First-principles data

Task: estimate the PET-OMAD-S (machine-learned potential) result for Pb2NH in R-3m.
Answer: arithmetic mean of the Voigt and Reuss shear moduli 45.00 GPa, Hill-averaged Young's modulus 105.2 GPa, elastic constant C11 104.7 GPa, elastic constant C12 24.95 GPa, elastic constant C13 23.63 GPa and elastic constant C33 123.3 GPa

Q: What does PET-OMAD-S (machine-learned potential) give for orthorhombic MoPt in Pmma, no. 51?
A: The arithmetic mean of the Voigt and Reuss shear moduli is 141.8 GPa, the Hill-averaged Young's modulus is 365.4 GPa, the Poisson's ratio (Voigt–Reuss–Hill average) is 0.288, the longitudinal wave speed c_L in a polycrystal is 5.415 km s⁻¹, the shear sound speed (polycrystalline) is 2.953 km s⁻¹ and the Debye temperature from elastic wave velocities is 398.8 K.

Experiment gives Al2Cu (I4/mcm) at ambient pressure a shear modulus of 41.4 GPa (4.2 K, ultrasonic pulse-echo) and a Young's modulus of 103 GPa.
Task: estimate the PET-OMAD-S (machine-learned potential) result for theta-Al2Cu in I4/mcm (at 6 GPa).
Answer: arithmetic mean of the Voigt and Reuss shear moduli 42.32 GPa, Hill-averaged Young's modulus 114.5 GPa, elastic constant C11 183.8 GPa, elastic constant C12 104.7 GPa, elastic constant C13 98.04 GPa and elastic constant C33 196.2 GPa

Q: What does GGA-PBEsol give for trigonal ScInAlN3 in P3m1, no. 156?
A: The arithmetic mean of the Voigt and Reuss shear moduli is 127.4 GPa, the Hill-averaged Young's modulus is 318.6 GPa, the elastic constant C11 is 406.6 GPa, the elastic constant C12 is 133.7 GPa and the elastic constant C13 is 99.19 GPa.